DFT results

1. MgSi5P2 in #115: r2SCAN+rVV10 volume 20.5 Å³ per atom
2. ordered MgTe0.75Se0.25 in #115: r2SCAN+rVV10 volume 31.4 Å³ per atom
3. NiPtO3 in #148: r2SCAN+U volume 10.6 Å³ per atom
4. Zn2GaAl in R3m: r2SCAN+rVV10 volume 15.3 Å³ per atom
5. ReSiB3As4 in #156: r2SCAN meta-GGA volume 14.9 Å³ per atom
6. Ta3AlC2 in R3m: r2SCAN meta-GGA volume 13.2 Å³ per atom [experiment: Ta3AlC2 (P63/mmc): volume 13.18 Å³/atom (293 K, diffraction)]
7. MoO2 in P63/mmc: r2SCAN+D4 volume 11.3 Å³ per atom [experiment: MoO2 (P21/c): volume 10.83 Å³/atom (diffraction)]
8. HfTiNb4O8N4 in #12: HSE06 hybrid DFT volume 13.3 Å³ per atom
9. CuAu2VTe4 in #111: r2SCAN meta-GGA volume 28.8 Å³ per atom
10. orthorhombic bismuth orthotantalate: HSE06 hybrid DFT volume 13.9 Å³ per atom [experiment: volume 13.72 Å³/atom (diffraction)]
11. BaGe2Te2Se3 in I41/amd: r2SCAN+rVV10 volume 31.6 Å³ per atom
12. Sc4TiO8 in #38: DFT-LDA volume 12.3 Å³ per atom